Simulation summary

- LaPdCuIn (space group R3m): DFT-r2SCAN reflectance (450 nm) 40 %, reflectance (550 nm) 43 %, reflectance (633 nm) 51 %, reflectance (650 nm) 54 %
- PdTe5 (space group P2/m, no. 10): r²SCAN+rVV10 resistivity times mean free path along worst axis 71.4 ×10⁻¹⁶ Ω m²
- Zn2GaTe4 (space group I-42m, no. 121): r²SCAN+rVV10 mean interband ε2 from 800 to 2500 nm 6.0
- beta-Li2TiO3: GW (G₀W₀@r²SCAN) theoretical least direct gap 5.53 eV, quasiparticle weight at valence top 0.75, quasiparticle weight at conduction bottom 0.75
- AlSn4Sb5 (space group R3m), 119Sn Mössbauer spectrum: r²SCAN+rVV10 mean isomer shift against CaSnO3 or SnO2 2.42 mm/s
- pyrochlore Gd2Sn2O7: DFT-r2SCAN gap slope with pressure 41.1 meV/GPa, theoretical gap slope with log volume -7.59 eV, theoretical least direct gap slope with log volume -7.59 eV, log moment slope with log volume 0.02, hydrostatic bulk modulus 185 GPa; vs measured: bulk modulus 192.8 GPa (powder, ultrasonic resonance)
- CoFeS2 (space group Aem2, no. 39): r²SCAN+rVV10 shear modulus 23.4 GPa, Young's modulus 57.3 GPa, Poisson ratio 0.22, density 4.20 g/cm³, hydrostatic bulk modulus 27.5 GPa, universal anisotropy index 2.0
- Ta2MoIr (space group P4/mmm, no. 123): DFT-r2SCAN quadrupole coupling size (Mo) 3.27 MHz, highest NQR line (Mo) 0.980 MHz